Computed values

- BeZnTe2 (space group #115), under uniaxial strain of -1.6% in the [110] direction: r2SCAN mean lattice thermal conductivity at 300 K 20.43 W/(m K), lattice thermal conductivity across the c axis at 300 K 21.50 W/(m K), lattice thermal conductivity along the c axis at 300 K 18.30 W/(m K), mean lattice thermal conductivity at 300 K with a single isotope of each element 22.59 W/(m K)
- Cd4SSeTe2 (space group P-42m): r2SCAN (remark: doubtful) mean lattice thermal conductivity at 300 K 4.056 W/(m K), lattice thermal conductivity across the c axis at 300 K 4.181 W/(m K), lattice thermal conductivity along the c axis at 300 K 3.807 W/(m K), mean lattice thermal conductivity at 300 K with a single isotope of each element 4.105 W/(m K)
- GaAl2P2As (space group #119), under uniaxial strain of +3% in the [110] direction: PET-MAD-S 1.6 (machine-learned potential) mean lattice thermal conductivity at 300 K 42.32 W/(m K), lattice thermal conductivity across the c axis at 300 K 49.07 W/(m K), mean lattice thermal conductivity at 300 K with a single isotope of each element 43.42 W/(m K)
- In3AlSb4 (space group P3m1): PET-OMAD-S (machine-learned potential) mean lattice thermal conductivity at 300 K 7.171 W/(m K), lattice thermal conductivity across the c axis at 300 K 7.766 W/(m K), lattice thermal conductivity along the c axis at 300 K 5.980 W/(m K), mean lattice thermal conductivity at 300 K with a single isotope of each element 7.209 W/(m K)
- CsNaY2Se4 (space group P-6m2): r2SCAN mean lattice thermal conductivity at 300 K 2.347 W/(m K), lattice thermal conductivity across the c axis at 300 K 3.147 W/(m K), lattice thermal conductivity along the c axis at 300 K 0.745 W/(m K), mean lattice thermal conductivity at 300 K with a single isotope of each element 2.366 W/(m K)
- GaAl6BN8 (space group #115), +1% equibiaxial strain in (001): PET-OMat-S (machine-learned potential) mean lattice thermal conductivity at 300 K 47.35 W/(m K), lattice thermal conductivity across the c axis at 300 K 47.85 W/(m K), lattice thermal conductivity along the c axis at 300 K 46.33 W/(m K), mean lattice thermal conductivity at 300 K with a single isotope of each element 48.40 W/(m K)
- RbLiZnS2 (space group #119): r2SCAN mean lattice thermal conductivity at 300 K 2.763 W/(m K), lattice thermal conductivity across the c axis at 300 K 3.337 W/(m K), lattice thermal conductivity along the c axis at 300 K 1.615 W/(m K), mean lattice thermal conductivity at 300 K with a single isotope of each element 2.814 W/(m K)
- LuNbO4 (space group C2/m): PBEsol (remark: doubtful) mean lattice thermal conductivity at 300 K 6.152 W/(m K), mean lattice thermal conductivity at 300 K with a single isotope of each element 6.155 W/(m K)
- YBiO3 (space group #148): PET-OMat-S (machine-learned potential) mean lattice thermal conductivity at 300 K 2.660 W/(m K), lattice thermal conductivity across the c axis at 300 K 2.735 W/(m K), lattice thermal conductivity along the c axis at 300 K 2.512 W/(m K), mean lattice thermal conductivity at 300 K with a single isotope of each element 2.661 W/(m K)
- β-cristobalite silicon(IV) oxide (space group #122): r2SCAN (remark: doubtful: two programs disagree under PBEsol) mean lattice thermal conductivity at 300 K 13.27 W/(m K), lattice thermal conductivity across the c axis at 300 K 13.80 W/(m K), lattice thermal conductivity along the c axis at 300 K 12.21 W/(m K), mean lattice thermal conductivity at 300 K with a single isotope of each element 13.29 W/(m K); vs lab value: SiO2 (amorphous, vitreous silica): thermal conductivity 1.38 W/(m K) (298 K); SiO2 (quartz, P3121): thermal conductivity 6.2 W/(m K) (in the basal plane), thermal conductivity 12.6 W/(m K) (single crystal, along c, 298 K)
- MgO (space group Fm-3m): PBEsol mean lattice thermal conductivity at 300 K 54.50 W/(m K), mean lattice thermal conductivity at 300 K with a single isotope of each element 62.19 W/(m K); vs lab value: thermal conductivity 60 W/(m K) (295 K)
- CuAu-ordered Al0.5Ga0.5N (space group #115), (1+1) SL: r2SCAN mean lattice thermal conductivity at 300 K 149.5 W/(m K), lattice thermal conductivity across the c axis at 300 K 164.4 W/(m K), mean lattice thermal conductivity at 300 K with a single isotope of each element 160.3 W/(m K)